Computed values

La2FeAlO6 [I4/m], +3% biaxial strain in the (001) plane, other dimensions held; HLE17 (remark: not the ground state); net magnetic moment μ 0.50 μB/atom
CsAgBr2 [R-3m]; r²SCAN; lowest ω_opt(Γ) (< 0 if imaginary) 45.91 cm^-1; average ε∞ 3.456; direction-averaged n(0) 1.859; birefringence (ne − no) -0.055
CuPdNi2Ge2 [P4mm]; GGA-PBEsol; lowest ω_opt(Γ) (< 0 if imaginary) 76.49 cm^-1
ZnS [P63mc], at 10 GPa; HSE06; calculated energy band gap 3.81 eV [lab value: ZnS (zincblende, F-43m) at ambient pressure: band gap 3.7 eV (300 K)]
PbZnHg2S4 [I-42m]; TASK; calculated energy band gap 1.39 eV
AgCuIn [I4mm], -1.5% biaxial strain in the (100) plane; r²SCAN; mean atomic volume 16.8 Å3/atom
Ru2Al3 [I4/mmm], -4.5% biaxial strain in the (110) plane; OFR2; calculated energy band gap 0.00 eV
LaAgZnGa2 [I-4m2]; MACE-MPA-0 (machine-learned potential); enthalpy of formation -0.48 eV atom⁻¹
YHBrI [P63mc], at 2 GPa; MACE-MPA-0+D3(BJ) (machine-learned potential) (remark: without LO-TO splitting); highest phonon wavenumber at q = 0 (without LO–TO splitting) 1021 cm^-1
NbMo3CN [Imm2]; r²SCAN; theoretical density 9.073 g/cm3; average distance from each atom to its closest neighbor 2.107 Å; unit-cell edge length a 4.298 Å; lattice constant b 4.314 Å; cell length c 8.031 Å; mean Nb-site bond distance (CN = 3) 2.152 Å
Sr3GeO5 [P-43m]; r²SCAN+D3(BJ)-ATM; enthalpy of formation -2.77 eV atom⁻¹
SrTiIrIn [F-43m]; r²SCAN (remark: doubtful: the cell is unstable against strain in DFT); elastic modulus C11 146.7 GPa; elastic modulus C12 88.07 GPa; elastic modulus C44 -17.26 GPa
ScInSSe [R3m]; SevenNet-0 (machine-learned potential); mean atomic volume 24.8 Å3/atom
MgZnCdSeTe2 [C2]; HSE06 (remark: doubtful: it includes the strain energy of another functional's geometry); mixing enthalpy with respect to Imm2 MgZn2SeTe2 and Imm2 MgCd2SeTe2 0.840 meV/atom
MgCdTeS [Pm], +5.4% shear strain between [001] and [010]; HSE06; calculated minimum direct band gap 1.866 eV; elastic strain energy 3.278 meV/atom; shear component of the stress tensor 0.654 GPa
Cr6MnCoSn4 [I4mm]; PBEsol+DMFT; maximum long-time d-shell magnetic moment in the paramagnetic phase 1.605 Bohr magnetons; max. instantaneous d moment 2.484 Bohr magnetons; quasiparticle mass renormalisation 2.226
MgMoN2 [P63/mmc]; PET-OMAD-S (machine-learned potential); mean atomic volume 9.6 Å3/atom [lab value: volume 9.68 Å³/atom (298 K, diffraction)]
NiZnAl [P42/mmc]; SevenNet-0 (machine-learned potential) (remark: without LO-TO splitting); highest phonon wavenumber at q = 0 (without LO–TO splitting) 307 cm^-1
WTi3Si3Ge [Pm]; LDA; mean atomic volume 14.5 Å3/atom
Rb2SF4Cl2 [I4/m]; GGA-PBEsol; static dielectric constant 11.4
Zr2Cd3 [P4/nmm]; MACE-MPA-0 (machine-learned potential) (remark: without LO-TO splitting); highest phonon wavenumber at q = 0 (without LO–TO splitting) 174 cm^-1
Li2SnO3 [Cmmm]; WC; CBM effective mass 0.34 m_0
BiSBr [P21/m], -0.8% biaxial strain in the (100) plane; r²SCAN+D3(BJ); mean atomic volume 30.3 Å3/atom [lab value: unstrained BiSBr (Pnma): volume 26.00 Å³/atom (diffraction)]
CsAgAlF6 [C2], on the lattice of RbAgAlF6; r²SCAN; average distance from each atom to its closest neighbor 1.951 Å; mean Cs-site bond distance (CN = 6) 2.842 Å
ordered Mg0.5Hg0.5Te [Pmn21]; rSCAN; mean atomic volume 34.7 Å3/atom
CsZn4P2As [P4/mmm]; HSE06; calculated energy band gap 0.87 eV
beta-MoGe2, +3% shear strain between [001] and [100]; HSE06; lowest ω_opt(Γ) (< 0 if imaginary) 182.3 cm^-1
Fr2CuAgTiSe4 [C222]; r²SCAN+D3(BJ)-ATM; mean atomic volume 29.7 Å3/atom
ordered Zr2Ge0.5Si0.5 [I422]; HISS; mean atomic volume 19.5 Å3/atom
MgSiS3 [R-3]; PBEsol+D3(BJ); CBM effective mass 0.47 m_0
Mg3S2Se [Cc]; GGA-PBEsol; mean atomic volume 23.7 Å3/atom
HfSi3C4 [P-4m2]; HSE06; calculated energy band gap 1.41 eV